Computed values

AuCu3-type Sn3La
functional: SG4
remark: doubtful
density of states within about 0.2 eV of the Fermi level: 0.574 states/eV per atom

NbSi2C3 (P3m1)
functional: HSEsol
density of states within about 0.2 eV of the Fermi level: 0.364 states/eV per atom

CoHf4P (I422, No. 97)
functional: TM
density of states within about 0.2 eV of the Fermi level: 0.906 states/eV per atom

RuMoTi2 (Fm-3m, No. 225)
functional: optB88-vdW+SOC
density of states within about 0.2 eV of the Fermi level: 0.991 states/eV per atom

NiCo2Ge2 (R3m, No. 160), +1.6% [11-20] uniaxial strain, lateral dimensions fixed
functional: r2SCAN
density of states within about 0.2 eV of the Fermi level: 0.506 states/eV per atom
energy relative to the unstrained cell: 3.171 meV/atom
uniaxial stress, positive in tension: 5.169 GPa

Nb, [001] axis strained uniaxially by +1.5%
functional: BLYP
density of states within about 0.2 eV of the Fermi level: 1.698 states/eV per atom
mean Fermi velocity: 5.107 10⁵ m/s
Drude plasma energy (mean over directions): 8.824 eV
Drude plasma energy (in the basal plane): 8.865 eV
Drude plasma energy (along c): 8.742 eV
resistivity times mean free path, ρλ (mean over directions): 4.018 10⁻¹⁶ Ω m²
observed: unstrained Nb (Im-3m): plasma energy = 7.91 eV (from infrared Drude fit, optical), plasma energy = 7.21 eV (from infrared Drude fit, optical), product of resistivity and mean free path = 3.72 10⁻¹⁶ Ω m² (the material constant of Mayadas et al.)

A15 W, biaxial ε∥ = +1.2%, (110) plane
functional: PBEsol
density of states within about 0.2 eV of the Fermi level: 0.316 states/eV per atom
energy relative to the unstrained cell: 7.378 meV/atom
mean in-plane stress, positive in tension: 6.097 GPa

PdRhO2 delafossite
functional: OFR2
density of states within about 0.2 eV of the Fermi level: 0.158 states/eV per atom
mean Fermi velocity: 5.550 10⁵ m/s

MoPdNi2Ge2 (P4mm)
functional: TASK
density of states within about 0.2 eV of the Fermi level: 0.774 states/eV per atom

CuLaSi3 (I4mm, No. 107)
functional: LDA
density of states within about 0.2 eV of the Fermi level: 0.408 states/eV per atom

MnCo (Pmma), +0.5% biaxial strain in the (001) plane
functional: r2SCAN
density of states within about 0.2 eV of the Fermi level: 0.853 states/eV per atom
mean Fermi velocity: 3.076 10⁵ m/s
energy relative to the unstrained cell: 1.090 meV/atom
mean in-plane stress, positive in tension: 3.214 GPa

V2Ti2C3 (I4/mmm, No. 139)
functional: r2SCAN
density of states within about 0.2 eV of the Fermi level: 0.605 states/eV per atom

NiPdCaP2 (I-4m2, No. 119), +3.6% [001] uniaxial strain, lateral dimensions fixed
functional: PBEsol
density of states within about 0.2 eV of the Fermi level: 0.469 states/eV per atom
energy relative to the unstrained cell: 13.42 meV/atom
uniaxial stress, positive in tension: 7.383 GPa

PtCoBaP2 (I-4m2, No. 119)
functional: r²SCAN+rVV10
density of states within about 0.2 eV of the Fermi level: 0.561 states/eV per atom
spin polarisation near the Fermi level: 15.62 %
largest spin moment on one atom: 1.355 μB

TaTiMoS6 (P3m1)
functional: LDA
density of states within about 0.2 eV of the Fermi level: 0.473 states/eV per atom

Hf4CO (P2/m, No. 10)
functional: HSE06
density of states within about 0.2 eV of the Fermi level: 0.534 states/eV per atom
shear modulus (Hill average): 103.1 GPa
Young's modulus (Hill average): 258.0 GPa
Poisson's ratio (Hill average): 0.251
longitudinal speed of sound in a polycrystal: 4.899 km/s
transverse speed of sound in a polycrystal: 2.823 km/s

TiRhIrIn (F-43m)
functional: r2SCAN
density of states within about 0.2 eV of the Fermi level: 0.890 states/eV per atom
mean Fermi velocity: 2.764 10⁵ m/s

Sn2TiMg5 (C222, No. 21), fixed Mg5TiAl2 cell
functional: SOGGA
density of states within about 0.2 eV of the Fermi level: 0.577 states/eV per atom
spin polarisation near the Fermi level: 2.16 %
largest spin moment on one atom: 0.698 μB

Au5Tl (Cmmm)
functional: PBEsol
density of states within about 0.2 eV of the Fermi level: 0.303 states/eV per atom
shear modulus (Hill average): 15.21 GPa
Young's modulus (Hill average): 44.00 GPa
Poisson's ratio (Hill average): 0.446
longitudinal speed of sound in a polycrystal: 2.934 km/s
transverse speed of sound in a polycrystal: 0.915 km/s

Ga2Mg6N (Fm-3m, No. 225)
functional: WC
density of states within about 0.2 eV of the Fermi level: 0.435 states/eV per atom

Al3Pt2 (I4/mmm, No. 139)
functional: AM05+SOC
density of states within about 0.2 eV of the Fermi level: 0.254 states/eV per atom

CsCl-type CuPd, under an applied pressure of 16 GPa
functional: SCAN
density of states within about 0.2 eV of the Fermi level: 0.831 states/eV per atom
mean Fermi velocity: 3.530 10⁵ m/s

VW2Si2 (P4/mbm, No. 127)
functional: r²SCAN+SOC
density of states within about 0.2 eV of the Fermi level: 0.732 states/eV per atom

2H-TaS2 (P63/mmc, No. 194), biaxial ε∥ = -3%, (0001) plane
functional: r²SCAN+D3(BJ)
density of states within about 0.2 eV of the Fermi level: 0.702 states/eV per atom
energy relative to the unstrained cell: 32.18 meV/atom
mean in-plane stress, positive in tension: -9.434 GPa

Zr3Pt2RhZn3 (P-62m)
functional: r2SCAN
density of states within about 0.2 eV of the Fermi level: 0.644 states/eV per atom

Cu2Ru2YC (P4/mmm, No. 123), fixed YRu2Zn2C cell
functional: BLYP
density of states within about 0.2 eV of the Fermi level: 0.787 states/eV per atom

InZn2Sc (P4/mmm, No. 123)
functional: optB86b-vdW
density of states within about 0.2 eV of the Fermi level: 0.630 states/eV per atom
mean Fermi velocity: 5.606 10⁵ m/s

TiRh2NiB (P4/mmm)
functional: PBEsol
density of states within about 0.2 eV of the Fermi level: 1.206 states/eV per atom
spin polarisation near the Fermi level: 42.88 %
elastic constant C11: 413.4 GPa
elastic constant C12: 162.9 GPa
elastic constant C13: 127.8 GPa
elastic constant C33: 384.7 GPa

Zn2IrMg (I4/mmm, No. 139)
functional: optB86b-vdW
density of states within about 0.2 eV of the Fermi level: 0.356 states/eV per atom
mean Fermi velocity: 6.888 10⁵ m/s

LaSc2In3 (P4/mmm)
functional: PBEsol+SOC
density of states within about 0.2 eV of the Fermi level: 0.636 states/eV per atom

CuScSi (P-62m, No. 189)
functional: MS1
density of states within about 0.2 eV of the Fermi level: 0.177 states/eV per atom

Nb2C (P-3m1, No. 164), [0001] axis strained uniaxially by -3.6%
functional: WC
density of states within about 0.2 eV of the Fermi level: 0.552 states/eV per atom
mean Fermi velocity: 3.209 10⁵ m/s